First-principles data

r2SCAN+rVV10 run on In2Ga3As5 (Cm), substitutional Cd on the In site (Cd(In)) (site 1 of 2), 1 in 6 finished: substitution energy = 0.87 eV
HSE06 hybrid DFT run on YInN2(001) slab (I41/amd), 4.6 Å film (remark: doubtful: the step to a band edge, which was taken from another method's bands, may not hold here) finished: calculated smallest direct gap = 0.572 eV
r2SCAN meta-GGA run on SnGeBi4Te8 (C2/m), 2D form, 2 layers finished: ionization energy = 5.06 eV
PET-OMat-S (machine-learned potential) run on AgCuAs2S2 (Pmn21) finished: bulk modulus = 56 GPa
GFN1-xTB (tight binding) run on α-silicon nitride, substitutional Ge on the Si site (Ge(Si)) (site 2 of 2), 1 in 12 finished: calculated widest gap near the Fermi level = 4.072 eV, calculated gap between filled and empty levels = 4.072 eV; vs observed: undoped Si3N4 (P31c): optical gap 5.6 eV (powder, diffuse reflectance edge)
r2SCAN meta-GGA run on ε-TiH2 (I4/mmm), (101) surface, 12.7 Å film (remark: doubtful: it includes the strain energy of another functional's geometry) finished: surface energy = 1.36 J/m2
r2SCAN meta-GGA run on yttrium monobromide (P-3m1), substitutional La on the Y site (La(Y)), 12.5% La (remark: doubtful: the cells may differ in a second way, such as a distortion that only some of them made, so their differences needn't come from the stated change) finished: density of states within about 0.4 eV of the Fermi level = 0.798 states/eV per atom
r2SCAN meta-GGA run on ZrTiGe2Si2 (C2), (100) surface, 4.4 Å film finished: calculated band gap = 0.00 eV
HSE06@PBE run on defect stannite zinc indium selenide(101) slab, 15.7 Å film finished: calculated smallest direct gap = 1.667 eV; vs observed: ZnIn2Se4 (I-42m): band gap 2.0 eV (film, 295 K, optical absorption)
DFT-LDA run on Sc2F3Br3, 2D form (remark: doubtful) finished: ionization energy = 6.67 eV
SevenNet-l3i5 (machine-learned potential) run on rutile-type zirconia(100) slab, 9.8 Å film finished: surface energy = 1.06 J/m2; vs observed: ZrO2 (monoclinic, P21/c): mean surface energy 2.9 J/m² (surface enthalpy, hydrated surface, averaged over facets, calorimetry on nanoparticles)
vdW-DF-C09 run on Sc3YGaN5 (Cmcm) (remark: doubtful: it includes the strain energy of another functional's geometry) finished: energy of mixing from Sc3Ga2N5 and Sc3Y2N5 in the I4/mmm structure = 54.25 meV/atom
GGA-PBEsol run on In3P2As(11-20) slab (P3m1), 6.3 Å film finished: surface energy = 0.67 J/m2
GGA-PBEsol run on anti-ThCr2Si2-type Gd2BiO2(101) slab, 7.4 Å film finished: calculated band gap = 0.00 eV
vdW-DF-cx run on antimony selenide (Pnma) finished: calculated smallest direct gap = 0.796 eV; vs observed: smallest direct gap 1.17 eV (orthorhombic, 298 K)
EAM (force field) run on AuAg3(11-20) slab (R-3m), 5.8 Å film finished: surface energy = 1.09 J/m2
GGA-PBEsol run on alpha-Zr (P63/mmc) finished: density of states within about 0.4 eV of the Fermi level = 1.092 states/eV per atom
GGA-PBEsol run on K3AuSi4 (Pmmn) finished: formation energy = -0.16 eV/atom
GGA-PBE run on GeSi3(100) slab (Fmm2), 5.8 Å film, hydrogen-capped (remark: doubtful: it includes the strain energy of another functional's geometry) finished: surface energy relative to the bulk and H2 molecules = 0.204 J/m²
HSE06 hybrid DFT run on W2SnMoS6Se2, sheet (remark: doubtful: this k-mesh is coarse for a metal) finished: work function = 5.66 eV
GGA-PBEsol run on RuCoAl4 (R-3m) finished: lattice constant a = 4.035 Å, lattice constant c = 19.83 Å
GGA-PBE run on Na2ClBr(11-20) slab (R-3m), 15.9 Å film finished: ionization energy = 6.01 eV
GGA-PBE run on TaNbCP (P-6m2) finished: volume = 16.5 Å³/atom
PBE+D3(BJ) run on PdTa2S3Se3 (Cm), neutral Ta vacancy (next to 3 S and 4 Se), 27-atom cell finished: density of states within about 0.4 eV of the Fermi level = 0.258 states/eV per atom
r2SCAN meta-GGA run on hexagonal-diamond germanium(0001) slab (P63/mmc), 6.6 Å film, hydrogen-capped finished: electron affinity = 3.77 eV
GGA-PBEsol run on HgZn2SeTe2(100) slab (Imm2), 4.3 Å film finished: electron affinity = 3.80 eV
MACE-MPA-0 (machine-learned potential) run on YSc3AlN5 (Cm), C substituting for N (next to 4 Sc and 2 Y), 1 in 15 finished: substitution energy = 3.52 eV
PET-OMat-S+D3(BJ) (machine-learned potential) run on MgCd2Se3 (P63mc), (10-10) surface, 3.8 Å film finished: surface energy = 0.41 J/m2
revPBE+D3(BJ) run on BiSb3Se3Te3 (Cm), substitutional Br on the Se site (Br(Se)) (next to 6 Sb), 1 in 9 (remark: doubtful) finished: net spin moment of the cell = 0.001 μB, largest spin moment on one atom = 0.002 μB
GGA-PBEsol run on MgZn2S3 (P3m1), neutral S vacancy (V(S)) (next to 4 Zn), 24-atom cell finished: mean outward shift of the defect site's first shell of neighbours = -0.197 Å, largest shift of a host atom = 0.620 Å
DFT-LDA run on RuNi (C2/m), (100) surface, 16.7 Å film finished: surface energy = 2.83 J/m2
DFT-LDA run on TiSnS4 (C2/m), 2D form, 1 layer finished: density of states within about 0.2 eV of the Fermi level = 0.188 states/eV per atom